| Compound | Space group | Method | Result | measured |
|---|---|---|---|---|
| AgHgSI | P212121 | r2SCAN+rVV10 | calculated bandgap 1.8 eV | - |
| cubic HgMg3S4 | P-43m, No. 215 | derived from AMSET without the carriers' screening of phonons (r2SCAN's bands fitted to HSE06's, with spin-orbit coupling), and from the phonons' Boltzmann equation (r2SCAN+rVV10) | dimensionless figure of merit at 900 K, optimised over electron concentration, with the phonon thermal conductivity scaled from 300 K 0.18 | - |
| K3Nb8O21 | P63/mcm | r2SCAN | bulk modulus B 118 GPa | - |
| tetragonal AlZn2CuSe4 | I-42m, No. 121 | DD-r2SCANH with spin-orbit coupling | calculated bandgap 2.5 eV | - |
| chalcopyrite AlCuTe2 | - | r2SCAN+rVV10 | modulus of rigidity (G) 27 GPa; E 70 GPa | - |
| skippenite (Bi2TeSe2) | - | HSE06 | calculated bandgap 1.2 eV | Bi2TeSe2 (alloy, R-3m): band gap 0.25 eV (ARPES at 10-80 K) |
| orthorhombic InScS3 | Fddd, No. 70 | HSE06 | calculated bandgap 2.1 eV | - |
| orthorhombic CoFe2B2 (041) | Cmmm, No. 65 | r2SCAN | electron work function 4.8 eV | - |